crystal; space group; system; theory; volume per atom [Å³ per atom]; observed
trigonal Y₂LuLaO₆; P3m1; -; DFT-PBE; 14.1; -
InSbSe3; Cm; at 0.5 GPa; DFT-PBEsol; 31.5; -
tetragonal SnTiPbBaO₆; I4̄; -; MACE-MPA-0+D3(BJ) (machine-learned potential); 13.2; -
tetragonal zirconium diselenide; P4₂/nmc; -; DFT (LDA); 22.8; -
orthorhombic In₂HgTe₄; Fmm2; -; DFT (LDA); 33.6; In2HgTe4 (I-4): volume = 33.81 Å³/atom (diffraction)
cubic manganese ditelluride; Pa3̄; -; DFT-PBE; 24.5; volume = 27.89 Å³/atom (diffraction)
monoclinic SnTi₂Pb₃O₉; Pm; ε_[010] = -1.6%, uniaxial; DFT-PBE; 14.6; -
tetragonal SnTiSr₂O₆; P4/mmm; -; DFT (LDA); 12.3; -